Simulation summary

With DFT (r2SCAN), we obtain for IrPtP in P21/c an atomic volume of 15 Å3/atom.
With DFT (r2SCAN), we obtain for Sc4SiTeSe2 in P2/m an atomic volume of 22 Å3/atom.
Calculations on Ca₂CeNbO₆ in Pc with r²SCAN+U yield an atomic volume of 14 Å3/atom.
With DFT (r2SCAN), we obtain for Ca₂Au₆In in P-3m1 an atomic volume of 22 Å3/atom.
Calculations on Sr₂Co(OH)₆ in P2₁/c with r²SCAN+U yield an atomic volume of 10 Å3/atom. As measured, it has a volume of 9.54 Å³/atom (298 K, diffraction).
With DFT (r2SCAN), we obtain for Ta5Mo4Pt in P4/mmm an atomic volume of 17 Å3/atom.
Calculations on Na₂CrU₂Se₆ in C2/m with r²SCAN+rVV10 yield an atomic volume of 26 Å3/atom.
Calculations on Ca₈Cu₂Au in Cm with DFT (r2SCAN) yield an atomic volume of 32 Å3/atom.
With DFT (r2SCAN), we obtain for Rb₅IO₆ in C2/m an atomic volume of 20 Å3/atom.
Calculations on Ca₅In₂Ge in I4/mcm with DFT (r2SCAN) yield an atomic volume of 31 Å3/atom.
With DFT (r2SCAN), we obtain for Cs₂SrNb₂O₇ in C2/m an atomic volume of 16 Å3/atom.
Calculations on CsLu₂Cu₃Se₅ in Cmcm with DFT (r2SCAN) yield an atomic volume of 23 Å3/atom. As measured, it has a volume of 23.17 Å³/atom (diffraction).
With r²SCAN+U, we obtain for Rb₄AgPu₃O₁₂ in I4/m an atomic volume of 16 Å3/atom.
With DFT (r2SCAN), we obtain for SrCuScSe₃ in P2₁/m an atomic volume of 24 Å3/atom.
Calculations on Ba₂MgIn in Imm2 with DFT (r2SCAN) yield an atomic volume of 39 Å3/atom.
Calculations on Mg3(BO3)(OH)2F in Pm with DFT (r2SCAN) yield an atomic volume of 9 Å3/atom.
With DFT (r2SCAN), we obtain for YbHfO₃ in Pnma an atomic volume of 13 Å3/atom.
With DFT (r2SCAN), we obtain for FeCo₂AuN in P4/mmm an atomic volume of 11 Å3/atom.
Calculations on Fe₅GaAl₂ in I4/mmm with DFT (r2SCAN) yield an atomic volume of 13 Å3/atom.
With r²SCAN+rVV10, we obtain for LaYPTe in R3m an atomic volume of 28 Å3/atom.
With r²SCAN+rVV10, we obtain for Pt₂IrTe₆ in C2/m an atomic volume of 27 Å3/atom.
With DFT (r2SCAN), we obtain for Hf2Au2In in P42/mnm an atomic volume of 20 Å3/atom.
Calculations on Pd₄Au₃Bi₂ in C2/m with DFT (r2SCAN) yield an atomic volume of 18 Å3/atom.
With DFT (r2SCAN), we obtain for HfTiW₁₄ in Cmmm an atomic volume of 16 Å3/atom.
With DFT (r2SCAN), we obtain for YRhGe3 in I4mm an atomic volume of 19 Å3/atom.
Calculations on Tl₂Cu₂TeO₆ in C2/m with DFT (r2SCAN) yield an atomic volume of 15 Å3/atom.
Calculations on Cr₂PdAu₈ in Immm with DFT (r2SCAN) yield an atomic volume of 17 Å3/atom.
Calculations on RaLa₂F₈ in C2/m with DFT (r2SCAN) yield an atomic volume of 16 Å3/atom.
With DFT (r2SCAN), we obtain for Zr3RuRh2Ga3 in P-62m an atomic volume of 17 Å3/atom.
Calculations on K2GeF4 in Cmcm with DFT (r2SCAN) yield an atomic volume of 19 Å3/atom.
Calculations on SrAu6Ge in R-3m with DFT (r2SCAN) yield an atomic volume of 22 Å3/atom.
With r²SCAN+rVV10, we obtain for C₁₀H₆F₄I₂N₂S in P-1 an atomic volume of 13 Å3/atom.